First-principles data

Within r²SCAN+D3(BJ)-ATM, C18H12N4 [P-1] (at 2 GPa) is found to have a mean atomic volume of 9.4 Å³/atom. In experiments on C18H12N4 (P-1) at ambient pressure, the volume is 11.19 Å³/atom (295 K, diffraction).
BiYMg2O6 [R3] was studied in hybrid DFT (HSE06), where its computed Eg equals 3.61 eV.
Sn2Ir [Fm-3m] was studied in DFT (LDA), where its mean atomic volume equals 21.0 Å³/atom. Measurements on it find a volume of 21.22 Å³/atom (diffraction).
GeTi2C2Sn [I-4m2] was studied in DFT-PBEsol, where its E_f equals 0.41 eV per atom.
Within hybrid DFT (HSE06), NiAu5Sb [P4/mmm] (remark: without LO-TO splitting) is found to have a highest Γ-point phonon frequency of 155 1/cm.
MgScIr4 [F-43m] was studied in DFT (r2SCAN), where its mean atomic volume equals 16.5 Å³/atom.
AlRu2Nb [P4/mmm] (-1.5% biaxial strain in the (100) plane) was studied in AM05, where its mean atomic volume equals 14.0 Å³/atom. When unstrained AlRu2Nb (Fm-3m) is measured, the volume is 14.43 Å³/atom (diffraction).
AlScY2N4 [C2/m] (-1% uniaxial strain along [010]) was studied in DFT (LDA), where its mean atomic volume equals 11.7 Å³/atom.